Sb2Te3 (P-3m1) (+1% uniaxial deformation along [1-100]) was studied in CHGNet 0.3.0+D3(BJ) (machine-learned potential), where its mean atomic volume equals 31.5 Å^3/atom. Experimentally, unstrained Sb2Te3 (R-3m) has a volume of 31.24 Å³/atom (diffraction).
LaNa2SSbTe3 (Pm) was studied in rVV10, where its mean atomic volume equals 31.7 Å^3/atom.
Within r²SCAN+rVV10, TiSnTe4 (Cmc21) is found to have a mean atomic volume of 30.4 Å^3/atom.
Within GFN1-xTB (tight binding), zinc-blende SiSn is found to have a mean atomic volume of 27.5 Å^3/atom.
Ni2Pb3Se5 (Cmmm) was studied in r²SCAN+rVV10, where its mean atomic volume equals 23.8 Å^3/atom.
cubic perovskite F3NiTl was studied in DFT-PBEsol (remark: not the ground state), where its mean atomic volume equals 13.5 Å^3/atom.
Within PET-OMat-S (machine-learned potential), CoO6PbRu (P312) (-1.5% uniaxial deformation along [0001]) is found to have a mean atomic volume of 12.4 Å^3/atom.
Within HSE03, Sr10N4SeS3 (P1) (-3% biaxial strain in the (010) plane) is found to have a mean atomic volume of 24.3 Å^3/atom.
Within DFT (r2SCAN), Mg3SeTe2 (P-3m1) is found to have a mean atomic volume of 24.3 Å^3/atom.
Within DFT (r2SCAN), FeIr2Ge (Fm-3m) is found to have a mean atomic volume of 13.9 Å^3/atom.
β-B4CoO7 (AFM stacking of FM (001) layers) was studied in DFT-PBEsol, where its mean atomic volume equals 7.5 Å^3/atom.
AgAuHf (I4mm) was studied in DFT-PBEsol, where its mean atomic volume equals 17.9 Å^3/atom.